| formula | space group | case | theory | remark | result | experiment |
|---|---|---|---|---|---|---|
| tetragonal Ba₂HfS₂Se₂(100) surface | I4/mmm, no. 139 | 12.3 Å slab | BEEF-vdW | doubtful: it includes the strain energy of another functional's geometry | surface energy 0.6 J/m² | - |
| tetragonal calcium platinum oxide CaPt₂O₄ | P4₂/mmc, no. 131 | substitutional Sb impurity at the Pt site, on 1 of 8 sublattice sites | DFT-PBEsol | - | density of states within about 0.4 eV of the Fermi level 0.546 states/eV per atom | - |
| rhombohedral barium lanthanum ruthenium oxide Ba₂LaRuO₆ | R-3, no. 148 | - | HSE12 | not the ground state | computed widest gap near the Fermi level 2.839 eV; computed gap between filled and empty levels 2.839 eV; largest spin moment on one atom 1.924 μB | Ba2LaRuO6 (P-1): ordered moment 1.96 μB (powder, for Ru, neutron diffraction) |
| Zr5Ti3Se8 | Cm | - | DFT-r2SCAN | - | mean distance from Ti to its 8 nearest neighbours 2.807 Å; mean distance from Zr to its 8 nearest neighbours 2.836 Å | - |
| tetragonal intermetallic MgIn₁₂Sn₃ | P4/mmm, no. 123 | - | r²SCAN+rVV10 | - | density of states within about 0.4 eV of the Fermi level 0.422 states/eV per atom | - |
| Ti3Ru4Al | I4/mmm | (100) surface, 8.6 Å film | DFT-PBEsol | - | work function 4.7 eV | - |
| monoclinic intermetallic Zr₂IrZn(001) surface | P2₁/m, no. 11 | 12.2 Å slab | DFT-r2SCAN | - | mean distance to the nearest neighbour 2.676 Å; distance between the film's outermost nuclei 10.92 Å; shortest distance between two atoms 2.530 Å | - |
| hexagonal intermetallic LaPt₄Ga₆ | P-6m2, no. 187 | - | DFT-r2SCAN | - | density of states within about 0.4 eV of the Fermi level 0.365 states/eV per atom | - |
| trigonal SnGe₂Se₂Te | P3m1, no. 156 | substitutional Ga impurity at the Ge site (site 2 of 4), on 1 of 12 sublattice sites | r²SCAN+SOC | doubtful: it includes the strain energy of another functional's geometry | substitution energy -0.2 eV | - |
| V5W11 | P4/mmm | neutral W-on-V antisite (site 2 of 3), 32-atom cell | DFT-PBEsol | - | density of states within about 0.4 eV of the Fermi level 0.466 states/eV per atom | - |
| hexagonal scandium oxide Sc₃O(11-20) surface | P6₃22, no. 182 | 8.4 Å slab | DFT-PBEsol | - | work function 3.0 eV | - |
| InAl4P5 | I-4 | (100) surface, 13.1 Å film | HISS | - | ionization energy 5.7 eV | - |
| tetragonal intermetallic Co₃NiCu₃(100) surface | I4mm, no. 107 | 5.0 Å slab | DFT-PBEsol | - | density of states within about 0.2 eV of the Fermi level 1.025 states/eV per atom; spin polarisation near the Fermi level -65.83 %; largest spin moment on one atom 1.828 μB | - |
| TiRhPdGa | I-4m2 | - | DFT-HSE06 | doubtful: the average over energy may be far from the value at the Fermi level itself, and can even change the other way | density of states within about 0.4 eV of the Fermi level 0.206 states/eV per atom | - |
| trigonal cobalt technetium chloride CoTcCl₆ | P-31m, no. 162 | neutral H interstitial, 24-atom supercell | rVV10 | - | largest spin moment on one atom 2.267 μB | - |
| Ta5MoCo4 | P4/mmm | - | SevenNet-l3i5 (machine-learned potential) | - | volume 15 Å³ per atom | - |